First-principles data

compound, symmetry, case, theory, result, measured
PbSi9, I-4m2, -, MACE-MPA-0 (machine-learned potential), stiffness matrix element C44 36.35 GPa, -
Mg2CdZnSe4, Pm, uniaxially strained by +1% along [100], GGA-PBE, strain energy 0.523 meV/atom; uniaxial stress σ (positive in tension) 0.633 GPa, -
Ba2HfPbO6, P4/mmm, at a pressure of 8 GPa, GGA-PBEsol, lattice parameter a 4.149 Å; c lattice constant 8.273 Å; ρ_calc 8.820 g/cm^3; average nearest-neighbor distance 2.226 Å; average nearest-neighbor distance at the 6-coordinate Pb site 2.089 Å, -
LiBaBiTeO6, F-43m, -, GGA-PBE, mean atomic volume 13.1 A^3/atom, -
Ga2AlP2As, P3m1, lattice parameters set to In2AlP2As values, GGA-PBE, stiffness matrix element C44 34.12 GPa, -
Nb2W2Mo, Cm, (001) plane strained biaxially by +3%, PET-OMat-S (machine-learned potential), mean atomic volume 17.3 A^3/atom, -
InScZnO4, R3m, (0001) plane strained biaxially by +2%, SevenNet-l3i5 (machine-learned potential), strain energy 8.695 meV/atom; mean in-plane stress (negative in compression) 5.118 GPa, -
CaFe2P2, I4/mmm, at a pressure of 2.5 GPa, GGA-PBEsol, mean atomic volume 13.6 A^3/atom, CaFe2P2 (I4/mmm) at ambient pressure: volume = 14.84 Å³/atom (diffraction)
Ge7Sn, Cm, -, GFN1-xTB (tight binding), mean atomic volume 25.2 A^3/atom, -
BaPd2SbBi, Pmm2, -1.2% biaxial strain in the (001) plane, GGA-PBE, lattice parameter a 4.810 Å; b-axis length 4.820 Å; c lattice constant 11.12 Å; ρ_calc 8.771 g/cm^3; average nearest-neighbor distance 2.924 Å; shortest Pd–neighbor distance in the first coordination shell 2.715 Å, -
NiCrPO5, C2/c, -, r²SCAN, magnetization M 0.00 μB per atom, -
NiCu2Ag, P4/mmm, lattice parameters set to NiCu2Zn values, GGA-PBE, theoretical bandgap 0.00 eV, -